Simulation summary

GW (G0W0@PBEsol) gives CaCdF4 in P4/mmm (+0.8% biaxial strain in the (100) plane) a theoretical band gap of 6.91 eV.
HSE06@PBE predicts that Cs3ZnBr5 in I4/mcm (-4.5% biaxial strain in the (001) plane) has a theoretical band gap of 4.95 eV.
PBEsol gives InGaAlN3 in P3m1 a theoretical band gap of 0.78 eV.
HSE06@PBE gives Hf3ZrS8 in C2/m a theoretical band gap of 1.68 eV.
HSE06 predicts that a two-dimensional crystal of SnSSe has a theoretical band gap of 1.64 eV.
When unstrained MgO (NaCl type, Fm-3m) is measured, the band gap is 8.0 eV. HSE06@PBE predicts that B1 MgO (+1.5% biaxial strain in the (111) plane) has a theoretical band gap of 6.16 eV.
LDA gives SnZnO2 in Pm (remark: doubtful: the gap is so narrow that the bands may be crossed or inverted) a theoretical band gap of 0.12 eV.
PBE gives HfWS5 in I4mm (at 1 GPa) a theoretical band gap of 0.00 eV.
As measured, Si0.5Ge0.5 (alloy, amorphous) has an optical gap of 1.43 eV (film, hydrogenated a-Si,Ge:H, about 50 at.% Ge, magnetron sputtered, Tauc plot). GW (G0W0@PBE) predicts that zinc-blende SiGe (+5.4% shear strain between [110] and [001]) has a theoretical band gap of 0.64 eV.
Experimentally, WMoS4 (alloy, P63/mmc) has a band gap of 1.4 eV (photoluminescence at ambient conditions). LDA predicts that WMoS4 in P-6m2 has a theoretical band gap of 0.74 eV.
r²SCAN gives B2 AlIr a theoretical band gap of 0.00 eV.
r2SCAN+rVV10 predicts that Pb2ZrTiO6 in I4mm (remark: doubtful: it relaxed to a cell whose proportions differ from the given one's by over 8%) has a theoretical band gap of 2.59 eV.
r²SCAN gives HfZr3Si4S4 in I4mm a theoretical band gap of 0.00 eV.
r²SCAN predicts that TiPtSi2 in Pmn21 has a theoretical band gap of 0.00 eV.
PBEsol gives TiMoSi4 in P21/m a theoretical band gap of 0.00 eV.
PBE gives Sb2NAs in P-4m2 a theoretical band gap of 0.00 eV.